Calculated properties

| Formula | Space group | System | Theory | Remark | Result | expt. |
|---|---|---|---|---|---|---|
| RbCuZrS3 | Cmcm | - | MS2 | - | formation enthalpy -1.37 eV per atom | - |
| 9R-barium ruthenate | - | - | B3LYP | - | computed energy gap 0.76 eV | - |
| lithium metagermanate | Cmc2_1 | - | LAK | - | cell volume per atom 10.8 Å³ per atom | volume = 10.66 Å³/atom (diffraction) |
| SrMg3SiN4 | I41/a | on the r2SCAN structure | G0W0@HSE06 | - | computed energy gap 4.60 eV | band gap = 3.9 eV |
| iron aluminate spinel | - | - | PBE+D3 | D3 may have made this false | formation enthalpy -2.45 eV per atom | formation enthalpy = -1966 kJ/mol |
| Cs2MgGe3Se8 | P2_12_12_1 | - | revTPSS | - | formation enthalpy -0.78 eV per atom | - |
| NaCl-type rubidium bromide | - | - | AM05 | - | longitudinal sound speed 2.46 km/s; S-wave velocity VS 1.39 km/s; Debye temperature 129 K | longitudinal speed of sound = 2.59 km/s (at 298 K), transverse speed of sound = 1.37 km/s (B1, polycrystal), Debye temperature = 130 K (298 K, from elastic constants) |
| tetragonal TlSe | I4/mcm | on the r2SCAN+rVV10 structure | AFQMC | - | cohesive energy 2.81 eV per atom | - |
| AlB2-type LuB2 | P6/mmm | - | optB86b-vdW | - | cell length a 3.226 Å; unit-cell edge length c 3.685 Å | a = 3.246, c = 3.704 Å (hexagonal) |
| thulium(III) sulfide | Ia-3 | - | DFT (PBEsol) | - | cell volume per atom 23.6 Å³ per atom | volume = 24.35 Å³/atom (diffraction) |
| monoclinic zinc tungstate | - | - | RPBE | it relaxed far from the starting structure | second-order elastic constant C33 173 GPa; second-order elastic constant C44 4.9 GPa; second-order elastic constant C66 2.5 GPa | - |
| mullite-type BiMn2O5 | - | - | DFT (LDA) | - | formation enthalpy -1.82 eV per atom | - |
| tungsten tetrachloride | C2/m | - | DFT (r2SCAN) | - | cohesive energy 3.68 eV per atom | cohesive energy = 3.76 eV per atom (heats of formation) |
| pyrite cobalt disulfide | - | - | revPBE+D3 | - | cell volume per atom 13.2 Å³ per atom | volume = 14.16 Å³/atom (295 K, diffraction) |
| delafossite LaCuO2 | R-3m | - | DFT (LDA) | the highest of several in any direction | νLO(Γ) 723 cm⁻¹ | - |
| Ba2ZnV2O8 | P21/c | on the r2SCAN structure | hybrid DFT (HSE06) | - | computed smallest direct band-gap energy Eg,dir 5.16 eV | - |
| nickel phosphorus trisulfide | C2/m | - | DFT (PBE) | - | formation enthalpy -0.25 eV per atom | - |
| CsCl-type MgAg | - | - | r²SCANh | - | formation enthalpy -0.21 eV per atom | formation enthalpy = -9.2 kcal/mol, or -0.199 eV/atom (298 K) |
| NdB6 | Pm-3m | - | HSE06+D3 | 4f levels left out | computed energy gap 0.00 eV | - |
| Rb3Nb2AsSe11 | Cc | on the r2SCAN+rVV10 structure | LC-ωPBE | - | computed smallest direct band-gap energy Eg,dir 6.60 eV | - |
| aluminum iodide | P2_1/c | - | DFT (PBE) | - | formation enthalpy -0.67 eV per atom | formation enthalpy = -72.8 kcal/mol, or -0.789 eV/atom (298 K) |
| gamma′-Ni3Al | Pm-3m | - | PET-OMat (a learned potential that was trained on PBE), at its own relaxed structure and not DFT's | - | formation enthalpy -0.43 eV per atom | formation enthalpy = -153 kJ/mol (298 K, Knudsen effusion mass spectrometry) |
| IrSi3 | P63mc | - | revTPSS | - | total magnetic moment per atom 0.00 μB per atom | - |
| BaCuSF | P4/nmm | on the r2SCAN structure | HISS | - | computed energy gap 3.21 eV | band gap = 3.2 eV (298 K, bulk sample, undoped) |